DFT results

With B3PW91, we obtain for trigonal Ga4Al4Se7S (P3m1) (P = 1.5 GPa) a computed smallest direct gap of 2.354 eV.

Calculations on tetragonal Pd5Ag2As (I4/mmm) with PET-MAD-S 1.6 (machine-learned potential) (remark: doubtful: it relaxed to a cell whose proportions differ from the given one's by over 8%) yield a bulk modulus of 137 GPa.

With PET-MAD-S 1.6 (machine-learned potential), we obtain for tetragonal CdPb3S2SeTe (I4mm) a volume of 28.9 Å³ per atom.

Calculations on Ag2Li2TiS4 (I-42m) (+2% uniaxial strain along [001]) with TASK yield a computed band gap of 2.55 eV.

Calculations on orthorhombic In6NSb5 (Pmmm) with PET-OMat-S (machine-learned potential) (remark: without LO-TO splitting) yield a highest zone-center phonon frequency of 123 cm⁻¹.

Measurements on C15H10O2 (P-1) at ambient pressure find a volume of 9.78 Å³/atom (296 K, diffraction). With PET-OMat-S+D3(BJ) (machine-learned potential), we obtain for triclinic C15H10O2 (P-1) (P = 2 GPa) a volume of 8.3 Å³ per atom.

With DFT-HSE06, we obtain for tetragonal RhNi3Cu4 (I4/mmm) (P = 15 GPa) a net magnetic moment of 0.26 μB per atom.

Calculations on tetragonal CuGa2Te4 (P-42m) with r2SCAN+SOC yield a volume of 29.6 Å³ per atom.

With HISS, we obtain for monoclinic C2H9N4O4P (Cc) a computed band gap of 7.20 eV.

With TASK, we obtain for rhombohedral Rh4Fe (R-3m) a density of states within about 0.2 eV of the Fermi level of 1.164 states/eV per atom.

With DFT-r2SCAN, we obtain for 2H-CsNiF3 (spin-paired calculation) a computed band gap of 0.00 eV.

With MGGAC, we obtain for monoclinic Hf2V6SiGe3 (C2) a computed band gap of 0.00 eV.

Calculations on orthorhombic MgLaIrGe2 (F222) (ordered variant in I-4m2) with DFT-r2SCAN yield a lattice constant a of 5.942 Å, a lattice constant b of 5.947 Å, a lattice constant c of 11.13 Å, a density of 8.451 g/cm³ and a mean distance to the nearest neighbour of 2.711 Å.

Calculations on Ba2LaIrO6 (C2/m) (+1% biaxial strain in the (001) plane, other dimensions held) with DFT-r2SCAN yield a net magnetic moment of 0.20 μB per atom.

Calculations on orthorhombic Ba2HgAs2 (Cmc2_1) ((001)-plane biaxial strain: -0.8%) with DFT-r2SCAN yield a volume of 32.6 Å³ per atom.

When unstrained WB (I41/amd) is measured, the volume is 10.27 Å³/atom (diffraction). Calculations on alpha-WB (+4.5% uniaxial strain parallel to [100]) with TM yield a volume of 10.5 Å³ per atom.